Computed values

* Ag10Te4SeS (C2): r²SCAN volume 26 Å³ per atom
* AlFeMn (P4/nmm): MACE-MPA-0 (machine-learned potential) volume 12 Å³ per atom
* TiZrO4 (I41md): rigid-ion Morse (force field) volume 12 Å³ per atom
* Sb2Si2O7 (C2/m): BEEF-vdW volume 14 Å³ per atom
* AgPt2IrO6 (R3): optB86b-vdW volume 12 Å³ per atom
* Ga6ZnMg5 (Immm): PBEsol volume 18 Å³ per atom
* WSnS4 (C2/m): rev-vdW-DF2 volume 21 Å³ per atom
* SnNi2Zr2 (P42/mnm): PBEsol volume 17 Å³ per atom [measured: SnNi2Zr2 (P4/mbm): volume 17.05 Å³/atom (diffraction)]
* 1T-PtSe2: SCAN+rVV10 volume 21 Å³ per atom [measured: volume 20.18 Å³/atom (diffraction)]
* Co2Ir2NbTi (Amm2): r²SCAN volume 13 Å³ per atom
* Cd2SeS (P-4m2): Stillinger-Weber (force field) volume 26 Å³ per atom
* LaZnSi (P-6m2): r²SCAN+SOC volume 23 Å³ per atom
* SnGeS2Se2 (P21/m): r²SCAN+rVV10 volume 23 Å³ per atom
* half-Heusler IrTaGe: PBEsol volume 18 Å³ per atom
* AlAu3Sr2 (Pmm2): r²SCAN volume 26 Å³ per atom
* NiMnBaP2 (I-4m2): HSE06 volume 18 Å³ per atom
* LaPdGaAl2 (Imm2): r²SCAN+SOC volume 20 Å³ per atom
* antiperovskite Na3SeH: PBEsol volume 18 Å³ per atom
* ZnPd2Ni4Mo (P-4m2): r²SCAN volume 12 Å³ per atom
* InTa4 (I4/m): r²SCAN volume 19 Å³ per atom
* SnGe (Pmma): PBEsol volume 29 Å³ per atom
* Ti3PN (Cmcm): PET-MAD-S 1.6 (machine-learned potential) volume 13 Å³ per atom
* CaMgC3 (Pmn21): AM05 volume 14 Å³ per atom
* Sc6BiSe3 (P21/m): PBEsol volume 22 Å³ per atom
* Na2BeGeSe4 (I-4): HSE03 volume 24 Å³ per atom
* LiPb2Cl5 (P1): PBEsol volume 29 Å³ per atom
* scheelite YLiF4: PBEsol volume 12 Å³ per atom [measured: volume 11.93 Å³/atom (diffraction)]
* SnGe4C2Si (I-4): HSE06 volume 17 Å³ per atom
* HfCaN2 (R-3m): PBEsol volume 13 Å³ per atom
* Hg4MgSeTe4 (Imm2): PBEsol volume 33 Å³ per atom
* SrMg2InGe (I4mm): PBEsol volume 25 Å³ per atom
* Sn6Mg5Ca (C2/m): MACE-MPA-0 (machine-learned potential) (remark: doubtful) volume 25 Å³ per atom